DFT results

Calculations on NOCl [#62] with rVV10 (remark: doubtful) yield a b lattice parameter of 3.585 Å and a first-shell ⟨d⟩ at the Cl site of 2.522 Å.

Calculations on C8H10N2O3 [#9] with r2SCAN+D3(BJ) (remark: doubtful: two programs disagree under rVV10) yield a b lattice parameter of 8.589 Å. Measurements on it find a = 14.15, b = 9.285, c = 8.108 Å (single crystal, 223 K, single-crystal X-ray diffraction, on the paper's own axes).

With rev-vdW-DF2, we obtain for HgTeSe2 [#12] a b lattice parameter of 4.019 Å, a unit-cell parameter c of 7.466 Å, a ρ of 7.334 g/cm³ and a lattice parameter β (conventional cell) of 108.5 degrees.

With HSE06+D3, we obtain for CH4N2O [#62] (2 GPa) a b lattice parameter of 7.109 Å, a unit-cell parameter c of 4.706 Å, a ρ of 1.694 g/cm³, a mean nearest-neighbour distance of 1.074 Å, a minimum first-shell distance around C of 1.261 Å and a first-shell C bond distance (max.) of 1.341 Å.

Calculations on PbS [#38] with HSE06 (remark: doubtful: two programs disagree under PBEsol) yield a b lattice parameter of 11.02 Å.

Calculations on C10H6O6 [#15] (1.5 GPa) with r2SCAN+D3(BJ) (remark: doubtful: two programs disagree under rVV10) yield a b lattice parameter of 6.482 Å, a unit-cell parameter c of 9.894 Å, a minimum first-shell distance around H of 1.013 Å and a relative volume change of -7.844 %. In the lab, C10H6O6 (C2/c) shows a = 13.226, b = 6.747, c = 10.358 Å (296 K, X-ray diffraction, on the paper's own axes).

With r2SCAN, we obtain for La4RuAg2 [C2/m] (at 6 GPa) a b lattice parameter of 4.823 Å, a unit-cell parameter c of 6.681 Å, a ρ of 8.465 g/cm³, a mean nearest-neighbour distance of 2.844 Å and a mean distance d_avg of the 8 nearest atoms from the Ru site of 2.901 Å.

Calculations on C2H6Zn [#14] with r2SCAN+D3(BJ) yield a b lattice parameter of 6.680 Å, a ρ of 1.902 g/cm³, a mean nearest-neighbour distance of 1.185 Å and a lattice parameter β (conventional cell) of 118.9 degrees. As measured, it has b = 7.497 Å (single crystal, 150 K, single-crystal X-ray diffraction, on the paper's own axes).